First-principles data

crystal, symmetry, case, lab value, functional, remark, result
Ru3Al2Si4, Cmcm, -, -, HSE, -, calculated band gap 0.0 eV
NbRh, No. 51, -, volume = 15.25 Å³/atom (diffraction), r²SCAN, -, volume 16 Å^3/atom
La2Zn7Al (112) surface, No. 115, -, -, r²SCAN, "on (112), N next to La and Zn, H to Al, La and Zn", NH3 dissociated-state energy with the fragments next to each other (r2SCAN meta-GGA) -1.19 eV
Cu3Ru4O12, No. 204, -, -, r²SCAN, -, theoretical density 6.61 g/cc; E_hull (compound itself excluded from the hull) -6 meV atom⁻¹; cohesive energy (E_coh) 4.75 eV per atom; total density of states (TDOS) at EF 0.25 per eV per atom
Hf3ZrN, No. 31, -, -, r²SCAN, -, elastic shear modulus 74 GPa; Young's modulus (Y) 188 GPa
yttrium tetraboride, No. 127, B_i defect, -, r²SCAN, -, single-atom boron binding energy in the host -2.47 eV; ΔV_rel(B_i) 5.1 Å³; difference in total cell magnetic moment (with minus without one interstitial B atom) 0.00 μB
aluminium tantalate, No. 65, -, -, HSE, -, calculated band gap 3.5 eV
W2Mo3, I4/mmm, (105) surface, -, r²SCAN, -, surface energy γ 3.2 J/m2
lanthanum oxytelluride, No. 139, -, -, HSE06+D3, -, magnetic moment 0.0 μ_B/atom
Cd5OS4, No. 119, -, -, r2SCAN+rVV10, -, formation energy per atom -0.8 eV per atom
LiCaBi, No. 62, -, -, G0W0@r2SCAN (with r2SCAN's spin-orbit coupling added), -, calculated minimum direct band gap (G0W0+SOC) 1.05 eV; calculated minimum direct gap minus fundamental gap from G0W0 with spin-orbit coupling 0.04 eV
Ni2GaO4, No. 227, -, -, GGA-PBEsol, -, elastic shear modulus 59 GPa; Young's modulus (Y) 162 GPa